1. Al3PAsSb in No. 156: PBEsol harmonic mean of the directional hole effective masses 0.237 mₑ
2. VNbS4 in No. 187: HSEsol (remark: doubtful) magnetization M 0.33 μB per atom
3. InBNSb in No. 8, at p = 0.5 GPa: LDA average DOS within approximately ±0.2 eV of the Fermi level 0.312 states/eV per atom, mean Fermi velocity ⟨vF⟩ 7.084 10⁵ m/s
4. CoCu in No. 164: MEAM (force field) VRH shear modulus G 65.40 GPa, Hill Young's modulus EH 174.8 GPa, maximum phonon frequency at Γ (simulation cell) 261.0 cm⁻¹, relative energy vs. P63/mmc ordering -56.11 meV per atom
5. GePb2O6 in C222: PBE (remark: doubtful) harmonic mean of the directional hole effective masses 6.219 mₑ
6. ZnSnO2 in P4mm, at 6 GPa: B3LYP calculated band gap 1.88 eV
7. LiNbO3 in No. 12, at p = 12 GPa: PBEsol H − H(R-3c) 74.96 meV per atom
8. Hf9MnO20 in C2/m: PBE+U length of lattice vector a 14.50 angstrom, b lattice parameter 6.820 angstrom, lattice constant c 7.537 angstrom, angle β between the conventional lattice vectors a and c 93.00 degrees
9. GeSiN2O in No. 4, under biaxial strain of +1.5% in the (100) plane: HSEsol calculated minimum vertical band gap 4.948 eV
10. Ni: PW91 average DOS within approximately ±0.2 eV of the Fermi level 1.603 states/eV per atom, mean Fermi velocity ⟨vF⟩ 2.911 10⁵ m/s, spin polarisation in the vicinity of the Fermi level -78.91 %, largest single-site spin moment (m_max) 0.633 Bohr magnetons; vs measured: ordered moment = 0.6 μB (for Ni, reduced to saturation at 0 K)
11. PbBi2Te4, 2D slab: PBEsol calculated band gap 0.98 eV
12. Sb2S3, 2D slab, biaxially strained in plane by +0.5%: PBEsol+D3 electron affinity 5.30 eV
13. TiCSi2O8 in No. 5: PBE calculated band gap 3.84 eV
14. ThCr2Si2-type PrCo2Si2, under biaxial strain of -0.8% in the (001) plane: PBE (remark: doubtful) spin polarisation in the vicinity of the Fermi level 48.37 %
15. Cs2MnS2 in No. 72: PBEsol (remark: doubtful) harmonic mean of the directional hole effective masses 2.301 mₑ
16. AlBN2 in R3m, +1% uniaxial strain along [0001], other dimensions held: PBEsol+D3(BJ) ⟨ε∞⟩ 4.912, static refractive index n(0) averaged over directions 2.216, Δn (ne − no) 0.001
17. WMo3 in P2/m: SCAN average DOS within approximately ±0.2 eV of the Fermi level 0.521 states/eV per atom
18. Cd5Zn3SSe7 in No. 160, -3.6% (0001) biaxial strain, out-of-plane dimension fixed: PBEsol calculated minimum vertical band gap 0.448 eV
19. Ag: PBE second-order elastic constant C44 43.86 GPa, Poisson's ratio (Voigt–Reuss–Hill average) 0.359, speed of sound (longitudinal, polycrystalline) 3.619 km/s, S-wave velocity of the polycrystalline material 1.698 km/s, elastic-constant Debye temperature TD 217.9 K; vs measured: C44 = 46.1 GPa, Poisson's ratio = 0.37 (fcc, 298 K), longitudinal speed of sound = 3.6 km/s (approximate), transverse speed of sound = 1.6 km/s (0.99 fine), Debye temperature = 226 K (from elastic constants, T to 0 K)
20. Al4AsPSb2 in No. 42: PET-OMat-S (machine-learned potential) formation enthalpy -0.32 eV per atom
21. RbAu3AsI in No. 156: LDA (remark: doubtful: the gap is so narrow that the bands may be crossed or inverted) calculated band gap 0.14 eV
22. Na6CdI8 in No. 225: PBEsol (remark: without LO-TO splitting) ω_max(Γ) 176 cm⁻¹
23. YLuAl2O6 in P-3m1, -1% biaxial strain in the (10-10) plane: PBEsol harmonic mean of the directional hole effective masses 1.210 mₑ, strain energy per atom 2.270 meV per atom, direction-averaged in-plane stress σip (positive for tension) -2.971 GPa
24. Cu2OF2 in No. 12: rev-vdW-DF2 calculated band gap 0.00 eV
25. BeZnSe2 in P3m1, +3% shear strain between [0001] and [11-20]: PBE ⟨dNN⟩ 2.305 angstrom, shortest Se nearest-neighbour distance 2.240 angstrom, maximum distance from Se to its first-shell neighbors 2.467 angstrom
26. InGaAlAs3 in P3m1, on the lattice of InGaAlP3: PBEsol calculated minimum vertical band gap 0.609 eV
27. Cd2SSe in No. 156, under biaxial strain of -1% in the (0001) plane: rSCAN calculated minimum vertical band gap 1.040 eV
28. BiCl3, sheet: HSE06 calculated minimum vertical band gap 4.335 eV
29. GeBi3SbTe7 in P3m1: rev-vdW-DF2 length of lattice vector a 4.364 angstrom, lattice constant c 23.96 angstrom, ρ_calc 7.205 g/cm^3, ⟨dNN⟩ 3.065 angstrom, shortest Sb nearest-neighbour distance 3.027 angstrom, maximum distance from Sb to its first-shell neighbors 3.207 angstrom
30. Li2Ag3 in No. 139, under biaxial strain of +0.8% in the (001) plane: PBEsol (remark: doubtful: the k-mesh, or the interpolation on it, may be too coarse) average DOS within approximately ±0.2 eV of the Fermi level 0.284 states/eV per atom
31. CrMnSi2 in No. 4, +2% strain applied along the [010] axis: SevenNet-l3i5 (machine-learned potential) strain energy per atom 2.864 meV per atom, σ (uniaxial, tension positive) 3.834 GPa
32. GaP, under biaxial strain of +1.6% in the (001) plane: PBE+D3 (remark: without LO-TO splitting) ω_max(Γ) 352 cm⁻¹; vs measured: unstrained GaP (F-43m): highest zone-centre phonon = 364.8 cm⁻¹ (far-infrared ellipsometry)